Calculated properties

GGA-PBEsol run on AgSb3 in P4/mmm finished: density of states within about 0.2 eV of the Fermi energy = 0.470 states/eV per atom, Fermi-surface average of vF = 9.443 10⁵ m/s, Drude plasma energy ħω_p averaged over directions = 8.061 eV, Drude ħω_p (ab-plane component) = 8.928 eV, bare c-axis plasma frequency ωp,c = 5.959 eV, directionally averaged resistivity–mean free path product = 8.967 10⁻¹⁶ Ω m²
HSE06+D3 run on orthorhombic CClN in Pmmn, at 3 GPa finished: a-axis length = 3.538 angstrom, lattice parameter b = 5.224 angstrom, c = 5.503 angstrom, ρ = 2.007 g/cm³, average distance from each atom to its closest neighbor = 1.303 angstrom, minimum first-shell distance around C = 1.156 angstrom; vs experimental value: CClN (Pmmn): a = 3.977, b = 5.684, c = 5.74 Å (diffraction, on the paper's own axes)
HISS run on tetragonal MoCs₂F₅ in P4/mmm (remark: not the ground state) finished: largest atomic spin magnetic moment = 1.990 μB
PET-OMat-S (machine-learned potential) run on In2AlAsSb2 in I-4m2, +3% biaxial strain in the (001) plane finished: orientation-averaged phonon thermal conductivity at 300 K = 11.34 W/(m K), phonon thermal conductivity perpendicular to the c-axis at 300 K = 13.02 W/(m K), mean phonon thermal conductivity κph at 300 K, excluding phonon-isotope scattering = 11.39 W/(m K)
DFT-LDA run on MgNi2B2 in I4/mmm finished: calculated electronic band gap = 0.00 eV
r2SCAN meta-GGA run on orthorhombic Zn₂Cd₂MgS₅ in Imm2, -1% isotropic strain within the (001) plane finished: calculated electronic band gap = 2.17 eV
revTPSS run on cubic Pb₅Sn₃Ir₄ in P-43m finished: IrSn₂–IrPb₂ mixing energy (Fm-3m endmembers as reference) = 22.07 meV per atom
PET-MAD-S 1.6+D3(BJ) (machine-learned potential) run on AgAuZnSiSe4 in I-4 (remark: without LO-TO splitting) finished: ω_max(Γ) = 407 1/cm
r2SCAN meta-GGA run on monoclinic Pb₃SSe₂ in C2/m finished: V/N = 28.5 Å³ per atom
GGA-PBEsol run on RuSn in Pm-3m finished: polycrystalline shear modulus in the Voigt-Reuss-Hill approximation = 68.08 GPa, polycrystalline Young's modulus (Hill) = 182.7 GPa, c11 = 319.5 GPa, c12 = 129.7 GPa, c44 = 54.36 GPa, polycrystalline Poisson's ratio ν (Hill average) = 0.342
GGA-PBEsol run on monoclinic ScZnAgSe₃ in Cm finished: frequency of the lowest Γ-point optical mode (negative values denote imaginary frequencies) = 30.23 1/cm
HSE06 hybrid DFT run on Hf4CF3 in Pm-3m finished: calculated electronic band gap = 0.00 eV
optB88-vdW run on hexagonal ZnLaSi in P-6m2 finished: V/N = 23.0 Å³ per atom
HSE06+BSE run on beta-BeO, at 2.5 GPa finished: ground-state direct-exciton binding energy = 0.744 eV, RI at 589 nm (incl. excitons) = 1.755; vs experimental value: BeO (P63mc) at ambient pressure: refractive index 1.718 (powder, fired at 1700 C); BeO (wurtzite, P63mc) at ambient pressure: exciton binding energy 0.175 eV
DFT-LDA run on hexagonal Sc₂GeTe in P6₃/mmc (remark: doubtful: it includes the strain energy of another functional's geometry) finished: heat of formation = -1.12 eV per atom
PET-OMat-S (machine-learned potential) run on orthorhombic Zn₅S₄Se in Imm2 finished: polycrystalline shear modulus in the Voigt-Reuss-Hill approximation = 32.80 GPa, polycrystalline Young's modulus (Hill) = 84.51 GPa, polycrystalline Poisson's ratio ν (Hill average) = 0.288, longitudinal acoustic velocity (polycrystalline average) = 5.090 km s⁻¹, transverse elastic wave velocity in the polycrystal = 2.777 km s⁻¹, elastic-constant Debye temperature TD = 335.0 K
HSE06 hybrid DFT run on orthorhombic HfLiNO in Pmmn finished: calculated lowest direct band-gap energy E_dir = 3.086 eV
rev-vdW-DF2 run on KNaYScTe4 in P2/m finished: V/N = 32.4 Å³ per atom
AM05 run on BaPdCuGa in R3m, +1.5% biaxial strain in the (0001) plane finished: calculated electronic band gap = 0.00 eV
r2SCAN meta-GGA run on orthorhombic Sn₂Ni₃Cu₃ in Fmmm, +3% isotropic strain within the (100) plane finished: first-shell Cu bond distance (max.) = 2.768 angstrom, strain along the (100) plane normal = -4.413 %
GGA-PBEsol run on orthorhombic CdHgBeS₃ in Imm2 finished: V/N = 20.9 Å³ per atom
AM05 run on tetragonal In₂Au₄AsBi in I4/mmm (remark: doubtful: it includes the strain energy of another functional's geometry) finished: heat of formation = 0.00 eV per atom
HISS run on tetragonal PdPtSi₄ in P4/mmm, at 15 GPa finished: V/N = 14.5 Å³ per atom
r2SCAN+D3(BJ) run on orthorhombic Lu₃MgO in Pmmm finished: V/N = 20.9 Å³ per atom